formula  symmetry  system  lab value  functional  result
C52H32N6  P-1  at 1 GPa  -  HSE06+D3  calculated smallest direct gap 2.357 eV
hexagonal FeO  P63/mmc  parallel spins  -  DFT-LDA  magnetic moment 1.98 μB/atom
tetragonal Sr2CoO2Cl2  I4/mmm  -  -  optB88-vdW  magnetic moment 0.33 μB/atom
hexagonal Na2NbVS4  P-6m2  -  -  DFT (PBEsol)  lowest optical phonon at the zone centre (negative if imaginary) 57.74 cm⁻¹
PtNi7  P-6m2  on the lattice of CoNi7  -  DFT (PBEsol)  density of states within about 0.2 eV of the Fermi level 1.780 states/eV per atom; spin polarisation near the Fermi level -76.98 %; largest spin moment on one atom 0.679 μB; magnetocrystalline anisotropy (positive for an easy axis) 0.023 meV/atom; magnetocrystalline anisotropy per volume (positive for an easy axis) 0.349 MJ/m³; orbital moment of the most magnetic element 0.033 μB
monoclinic In2GaAlSb2As2  Cm  uniaxially strained by +1.6% along [001]  -  PET-OMat-S+D3(BJ) (machine-learned potential)  volume 28.8 Å³/atom
rhombohedral PbBi2HfO6  R3  -  -  MACE-MPA-0 (machine-learned potential)  formation energy -1.98 eV/atom
ScPt2Ni  I4/mmm  -  -  PET-OMat-S (machine-learned potential)  elastic constant C44 81.48 GPa; Poisson's ratio (Hill average) 0.325; longitudinal speed of sound in a polycrystal 4.409 km/s; transverse speed of sound in a polycrystal 2.244 km/s; elastic Debye temperature 301.8 K
InGa5N3As3  Pmm2  -  -  DFT (PBEsol)  lowest optical phonon at the zone centre (negative if imaginary) 61.31 cm⁻¹
orthorhombic MnPd6In  Cmmm  -  -  DFT (PBEsol)  density 11.16 g/cm³; mean distance to the nearest neighbour 2.741 Å; lattice constant a 5.569 Å; lattice constant b 15.47 Å; lattice constant c 5.582 Å
orthorhombic DyRuNi  Imma  -  -  DFT (PBEsol)  lattice constant a 5.010 Å; lattice constant b 5.086 Å; lattice constant c 7.443 Å; density 11.29 g/cm³; mean distance to the nearest neighbour 2.666 Å; shortest distance from Ni to its first shell of neighbours 2.543 Å
tetragonal AgIn2AsSe2  I-4m2  -  -  DFT (PBEsol)  bulk modulus 54 GPa
tetragonal CH4N2Se  P4/nmm  -  -  evGW0@r2SCAN  calculated smallest direct gap 6.798 eV
monoclinic Y6O3N2  C2/m  -  -  hybrid DFT (HSE06)  volume 15.6 Å³/atom
Ba2MnP2O8  C2/m  -  -  DFT (r2SCAN)  largest spin moment on one atom 4.296 μB
orthorhombic Cu7AgIn  Imm2  -  -  DFT (r2SCAN)  density 9.310 g/cm³; mean distance to the nearest neighbour 2.550 Å; lattice constant a 3.636 Å; lattice constant b 8.091 Å; lattice constant c 8.093 Å; mean distance from the Ag site to its 12 nearest neighbours 2.686 Å
monoclinic LiVBr4  P2/m  parallel spins  -  DFT-LDA  magnetic moment 0.33 μB/atom
ZrMoS2Te2  P-6m2  on the lattice of TiMoS2Te2  -  DFT-LDA  density of states within about 0.2 eV of the Fermi level 0.756 states/eV per atom
rhombohedral COSe  R3m  -  -  HSE06+D3  volume 25.6 Å³/atom
cubic Hf2Fe6B  Fm-3m  -  -  vdW-DF2  volume 12.8 Å³/atom
NaUO3  Pm-3m  -  NaUO3 (Pnma): ordered moment 0.2 μB (for U, low-temperature neutron powder diffraction)  TM  largest spin moment on one atom 1.047 μB
rhombohedral Ga2B3NP4  R3m  -  -  DFT (r2SCAN)  lattice constant a 3.375 Å; lattice constant c 41.92 Å; density 3.732 g/cm³; mean distance to the nearest neighbour 1.955 Å
triclinic C22H8S6  P-1  -  volume 12.17 Å³/atom (298 K, diffraction)  PBEsol+D3(BJ)  volume 11.3 Å³/atom
tetragonal Ir5Cu  P4/mmm  -  -  optPBE-vdW  calculated band gap 0.00 eV